Calculated properties

| Compound | Symmetry | Case | experiment | Method | Remark | Result |
|---|---|---|---|---|---|---|
| Rb2PdAgF6 (rubidium palladium silver fluoride) | I4/mmm, No. 139 | -3% uniaxial deformation along [001] | - | DFT (r2SCAN) | - | computed energy band gap 0.00 eV |
| ordered ZrS1.5Se0.5 | - | 2D sheet, strained +1.6% along both in-plane axes | - | LDA (VWN) | doubtful | electron effective mass 4.20 m₀ |
| Sb2Te3 | - | sheet, +1.5% biaxial strain in its plane | - | DFT (PBEsol) | - | ionisation energy 5.04 eV |
| rock-salt AgF | - | - | volume 14.89 Å³/atom (diffraction) | DFT-LDA | - | atomic volume 13.7 Å^3/atom |
| WReS4 (tungsten rhenium sulfide) | P21/m, No. 11 | under 3 GPa pressure | - | r2SCAN+D3(BJ) | - | longest W bond length in the first coordination shell 2.747 angstrom; volumetric change -5.471 % |
| Ni2PAsS2 | P21, No. 4 | (001) in-plane biaxial strain of +2% | - | PET-OMat-S (machine-learned potential) | - | atomic volume 15.3 Å^3/atom |
| MoAg intermetallic | R-3m, No. 166 | - | - | PET-OMat-S (machine-learned potential) | - | total energy with respect to the P21/m structure 132.4 meV per atom |
| GaTe (gallium telluride) | - | 2D sheet, uniaxial ΔL/L_0 = +1% along the in-plane direction orthogonal to a shortest lattice vector | - | PET-MAD-S 1.6+D3(BJ) (machine-learned potential) | - | E(ε) − E(0) 0.639 meV per atom; uniaxial stress as force per unit width (positive for tension) 0.578 N/m |
| ReLi2Cl6 (rhenium lithium chloride) | R-3, No. 148 | - | - | HSEsol | not the ground state | net magnetic moment μ 0.33 μB/atom |
| ordered Ba0.5Sr0.5F2 | R-3m, No. 166 | - | - | PW91 | - | formation energy per atom -3.92 eV atom⁻¹ |
| ordered WS0.5Se1.5 | P-6m2, No. 187 | - | - | PET-MAD-S 1.6+D3(BJ) (machine-learned potential) | - | atomic volume 20.0 Å^3/atom |
| NiAuP3 | C2/m | - | - | DFT (PBE) | - | cell length a 5.732 angstrom; b 14.78 angstrom; c-axis length 4.288 angstrom; conventional-cell β 115.3 deg |
| Co2Si | Pnma | spins ferromagnetic | Co2Si (Pnma): formation enthalpy -27.6 kcal/mol (298 K, listed as formation energy) | DFT (PBE) | - | formation energy per atom -0.45 eV atom⁻¹ |
| Sn2Ge3C7 | P3m1, No. 156 | - | - | SevenNet-0 (machine-learned potential) | doubtful: it relaxed to a cell whose proportions differ from the given one's by over 8% | bulk modulus B_0 80 GPa |
| ordered Si0.5Ge0.2Sn0.3 | R3m, No. 160 | under 1.5 GPa pressure | - | DFT-LDA | - | atomic volume 23.1 Å^3/atom |
| CdZnS2 | P-4m2 | - | - | DFT (r2SCAN) | - | bulk modulus B_0 69 GPa |
| MnCl2 (manganese chloride) | P42/nmc, No. 137 | constrained to the ZnCl2 lattice | - | PBE0 | - | maximum local spin moment 4.526 μ_B |
| Heusler MnFe2Al | Fm-3m | - | a = 5.836 Å (experiment) | DFT (PBEsol) | not the ground state | calculated density 7.322 g/cm3; average nearest-neighbour interatomic distance 2.425 angstrom; cell length a 5.600 angstrom; average nearest-neighbor distance at the 8-coordinate Mn site 2.425 angstrom |
| w-InN | - | - | Vickers hardness 11.2 GPa, Debye temperature 660 K (wurtzite, calorimetric, calorimetry); InN (P63mc): C44 55 GPa (film, grazing-incidence inelastic x-ray scattering) | DFT (PBEsol) | - | stiffness matrix element C44 48.19 GPa; Hill-averaged Poisson ratio 0.323; Vickers hardness predicted by an empirical model 8.196 GPa; isotropic aggregate V_P 5.481 km/s; transverse acoustic velocity v_T in polycrystalline form 2.804 km/s; Debye temperature from elastic constants 375.1 K |
| Pt2CoNiSi4 (platinum cobalt nickel silicide) | Pm, No. 6 | constrained to the Pt2PdNiSi4 lattice | - | DFT (r2SCAN) | - | computed energy band gap 0.00 eV |
| ZrSe2 (zirconium selenide) | - | 2D sheet | - | GFN1-xTB (tight binding) | - | average in-plane Young's modulus of the sheet 44.63 N/m |
| MoCrCN | Cm, No. 8 | - | - | MACE-MPA-0 (machine-learned potential) | - | bulk modulus B_0 232 GPa |
| Ba4OBr6 | P63mc, No. 186 | -2.25% uniaxial deformation along [0001] | - | DFT (PBEsol) | - | computed energy band gap 4.08 eV |
| ordered In0.6Al0.2Ga0.2Sb | Cm, No. 8 | - | - | PBE+D4 | doubtful: it includes the strain energy of another functional's geometry | formation energy per atom -0.04 eV atom⁻¹ |